With PET-OMAD-S (machine-learned potential), we obtain for SnSi₅ (P3m1) ((0001) in-plane biaxial strain of +2.4%) (remark: without LO-TO splitting) an ω_max(Γ) of 467 1/cm.

When FeNi (alloy, Fm-3m) is measured, the ordered moment is 2.6 μB (for Fe, neutron diffuse scattering). With WC, we obtain for FeNi (R-3m) a density of states within about 0.2 eV of the Fermi energy of 1.065 states/eV per atom, a spin polarization near E_F of -64.41 % and a largest atomic spin magnetic moment of 2.637 μB.

When Ni (Fm-3m) is measured, the C12 is 147.3 GPa (single crystal, 293 K, adiabatic), the C44 is 124.2 GPa (single crystal, 298 K) and the ordered moment is 0.6 μB (fcc, for Ni, 0 K, neutron diffraction). Calculations on Ni (Fm-3m) with WC yield an elastic stiffness coefficient c12 of 176.3 GPa, an elastic stiffness coefficient c44 of 136.2 GPa and a largest atomic spin magnetic moment of 0.665 μB.

Calculations on FeBi₂ScO₆ (R3) (under uniaxial strain of +2.4% in the [0001] direction) with DFT-PBEsol yield a net spin moment of 0.50 Bohr magnetons per atom.

Calculations on Ga₄PAsSb₂ (P1) (Cm ordered phase, 46% dissimilar pairs) with DFT (LDA) yield a mean atomic volume of 24.3 Å³ per atom.

Calculations on D03 NiFe₃ (under an applied pressure of 9 GPa) with EAM (force field) yield a mean atomic volume of 11.1 Å³ per atom.

Calculations on NaSi₂N₃ (Cmc2₁) (under uniaxial strain of -2.4% in the [010] direction) with GW (G₀W₀@PBE) yield a calculated energy gap of 6.16 eV.

With DFT-PBE, we obtain for MgZr (Pm-3m) a density of states within about 0.2 eV of the Fermi energy of 0.622 states/eV per atom and a Fermi-surface average of v_F of 3.004 10⁵ m/s.

With optB86b-vdW, we obtain for Ti₃C₂ (R3m) a calculated energy gap of 0.00 eV.

With DFT-r2SCAN, we obtain for Al₃WN₂ (Imm2) a mean atomic volume of 11.3 Å³ per atom.

Calculations on a two-dimensional structure of GaS (under an in-plane biaxial strain of +1.5%) with LAK yield an electron affinity of 3.61 eV.

With DFT-r2SCAN, we obtain for Bi₂Cs₃Br₉ (P-3m1) a reciprocal of the direction-averaged inverse hole effective mass of 1.256 mₑ.